Computed values

Task: estimate the DFT-PBEsol result for CaIn2 [Fd-3m].
Answer: atomic volume 26.2 Å3/atom

Task: estimate the MACE-MPA-0 (machine-learned potential) result for AgAuCuIn intermetallic [Pmm2] (SL with (m, n) = (2, 2)).
Answer: atomic volume 17.7 Å3/atom

Q: What does DFT-PBE give for ordered SnS0.5Te0.5 [Pm]?
A: The atomic volume is 30.4 Å3/atom.

Q: What does PET-MAD-S 1.6 (machine-learned potential) give for vacancy-ordered double perovskite Cs2SnBr6?
A: The atomic volume is 36.4 Å3/atom.

Task: estimate the DFT-PBEsol result for As1 Ge1 P1 Zn1 [P-4] (SL with (m, n) = (2, 2)).
Answer: atomic volume 21.0 Å3/atom

In the lab, Nb (Im-3m) shows a volume of 18.56 Å³/atom (diffraction).
Task: estimate the r2SCAN+D3(BJ)-ATM result for Nb [Im-3m].
Answer: atomic volume 17.8 Å3/atom

Measurements on TiO2 (I41/amd) find a volume of 11.17 Å³/atom (diffraction).
Q: What does DFT-PBEsol give for anatase TiO2 [I4_1/amd]?
A: The atomic volume is 11.3 Å3/atom.

Q: What does DFT-PBEsol give for Ni2SnBi intermetallic [P-3m1] (SL with (m, n) = (4, 4))?
A: The atomic volume is 17.8 Å3/atom.